Benchmark for BaAl(BO3)F2 (P-62c)

### Band gap
| source | value | notes |
|---|---|---|
| GLLB-SC | 10.63 eV | calculated |
| PBE0@PBE | 9.07 eV | calculated |
| PBE+D4 | 6.52 eV | calculated |
| r2SCANh | 8.18 eV | calculated |
| HSE06 | 8.30 eV | calculated |
| GW (G₀W₀@r2SCAN) | 9.93 eV | calculated |
| r²SCAN | 7.21 eV | calculated |
| r2SCAN+rVV10 | 7.28 eV | calculated |
| TASK | 9.21 eV | calculated |
| optB88-vdW | 6.50 eV | calculated |
| GGA-PBEsol | 6.29 eV | calculated |
| TPSS | 6.77 eV | calculated |
| WC | 6.29 eV | calculated |
| PBEsol0 | 8.98 eV | calculated |
| lab | 7.52 eV | optical gap, UV absorption edge |

### Lattice constant c
| source | value | notes |
|---|---|---|
| HSE06 | 9.481 Å | calculated |
| r²SCAN | 9.346 Å | calculated |
| GGA-PBEsol | 9.299 Å | calculated |
| lab | 9.403 Å | single crystal, 296 K, single-crystal X-ray diffraction |

### Lattice constant a
| source | value | notes |
|---|---|---|
| HSE06 | 4.889 Å | calculated |
| r²SCAN | 4.888 Å | calculated |
| GGA-PBEsol | 4.873 Å | calculated |
| lab | 4.888 Å | single crystal, 296 K, single-crystal X-ray diffraction |